Compound  Space group  Case  Functional  Remark  Result  experimental value
monoclinic Mg6SSe2Te3  No. 6  -2.4% (100) biaxial strain  DFT-PBEsol  -  volume 28.2 Å³ per atom  -
N  P63/mmc  +1.5% uniaxial strain along [11-20]  HSE06+D3  doubtful: two programs disagree under rev-vdW-DF2  unit-cell parameter c 7.401 angstrom  unstrained N (hexagonal, P63/mmc): a = 4.04, c = 6.63 Å
Cd2ZnHgTe4  Pm  -  DFT-PBEsol  -  ΔHf -0.31 eV per atom  -
VNbO5  P4/nmm  -  GW (G₀W₀@HSE06)  -  calculated bandgap 3.50 eV  -
orthorhombic Sc2Pd2CuAu  No. 38  lattice parameters set to Sc2Pd2AgAu values  DFT-PBEsol  -  near-Fermi-level density of states (DOS, window half-width ≈ 0.2 eV) 0.609 states/eV per atom  -
rhombohedral In3Al2SbAs4  No. 160  -  LAK  -  calculated minimum direct band gap 0.154 eV  -
rhombohedral Au2LiZn4  No. 166  -  PET-MAD-S 1.6 (machine-learned potential)  -  bulk modulus K 64 GPa  -
orthorhombic RuPtAgAl3  No. 38  -  r2SCAN+SOC  -  ΔHf -0.46 eV per atom  -
w-BN  -  -  DFT-PBEsol  -  volume 5.9 Å³ per atom  BN (F-43m): volume = 5.91 Å³/atom (diffraction)
monoclinic Cu2NiZrO4  No. 10  -  vdW-DF-cx  -  net spin moment 0.25 μB/atom  -
tetragonal CsLiZnSe2  No. 119  -  HSE06+BSE  -  real part of the complex refractive index at 589 nm with excitonic effects 2.551  -
orthorhombic VPdGeSi  No. 31  -  PET-OMat-S (machine-learned potential)  -  wavenumber of the lowest-lying optical phonon at the Brillouin zone centre (negative if imaginary) 96.12 cm-1  -
cubic ZrPtZnIn  No. 216  -  r2SCAN-L  -  near-Fermi-level density of states (DOS, window half-width ≈ 0.2 eV) 0.407 states/eV per atom; average electron speed at the Fermi level 5.683 10⁵ m/s  -
tetragonal Zr4Cu3In  No. 123  -  SevenNet-0 (machine-learned potential)  -  bulk modulus K 116 GPa  -
tetragonal Y4Ti4Si3Ge  No. 107  -  DFT-PBEsol  -  longitudinal sound velocity vl (polycrystalline) 5.769 km/s; isotropic aggregate VS 3.192 km/s; Debye characteristic temperature from elastic data 389.7 K  -
Ba3SnS4  Pmm2  -  DFT-PBEsol  -  isotropic aggregate VS 2.063 km/s; Debye characteristic temperature from elastic data 220.5 K  -